Computed values

- TaRe2 (I4/mmm, #139): DFT (PBEsol) θD from elastic constants 361.3 K
- Al2CS (R3m, #160), uniaxial strain ε = +1% along [1-100]: DFT (PBE) mean transverse strain ε_trans -0.220 %
- CdHgZn2S4 (P3m1): Stillinger-Weber (force field) G_Hill 32.62 GPa, Young's modulus (Voigt–Reuss–Hill average) 86.49 GPa, elastic stiffness constant C11 133.9 GPa, elastic stiffness constant C12 59.41 GPa, elastic stiffness constant C13 56.36 GPa, elastic stiffness constant C33 132.2 GPa
- CoAgCu2 (Cmmm, #65): MACE-MPA-0 (machine-learned potential) (remark: without LO-TO splitting) maximum zone-center phonon frequency (no LO-TO splitting) 231 cm-1
- hexagonal HfB2: DFT (PBE) minimum optical phonon frequency ω_min at the Γ point (imaginary modes negative) 437.9 cm-1
- cubic perovskite BaZrO3, (111) in-plane biaxial strain of +1%: HSE06@PBE calculated min. direct gap 5.098 eV; vs experiment: unstrained BaZrO3 (cubic perovskite, Pm-3m): smallest direct gap 4.86 eV (UV-visible transmittance)
- LaYV2O6 (P-3m1, #164): SevenNet-l3i5 (machine-learned potential) (remark: without LO-TO splitting) maximum zone-center phonon frequency (no LO-TO splitting) 610 cm-1
- La2PtGeO6 (R-3, #148): r2SCAN+rVV10 DOS near EF (about ±0.2 eV) 0.441 states/eV per atom
- ordered Mg0.2Cd0.8S (R3m, #160): DFT (PBE) crystallographic density Dx 4.124 g cm⁻³, average nearest-neighbor distance ⟨dNN⟩ 2.537 Å, unit-cell edge length a 4.167 Å, cell parameter along the c axis 50.95 Å, ⟨d⟩ from the Cd site to its 4 NNs 2.564 Å
- GaB2N2P (P3m1, #156), at p = 16 GPa: DFT (LDA) calculated bandgap 0.49 eV
- SnWO5 (Pmn2_1, #31), uniaxial strain ε = -2.4% along [001]: DFT (PBE) harmonic mean of the directional hole effective masses 3.171 m_0
- ordered Hf0.5Ti0.5NbC2 (R3m, #160): PET-OMat-S (machine-learned potential) bulk modulus K 259 GPa
- WCu (R-3m, #166): DFT (PBEsol) crystallographic density Dx 14.75 g cm⁻³, average nearest-neighbor distance ⟨dNN⟩ 2.678 Å, unit-cell edge length a 2.678 Å, cell parameter along the c axis 13.45 Å, ⟨d⟩ from the W site to its 12 NNs 2.701 Å
- Ba2SbTaS6 (R-3): PET-OMat-S (machine-learned potential) formation energy per atom -1.21 eV/atom
- Y3Ag2HgMg3 (Amm2): PET-OMAD-S (machine-learned potential) formation energy per atom -0.19 eV/atom
- W2SeTe3, sheet, +3% uniaxial strain in its plane, at right angles to a shortest lattice vector: rev-vdW-DF2 (remark: without LO-TO splitting) maximum zone-center phonon frequency (no LO-TO splitting) 255 cm-1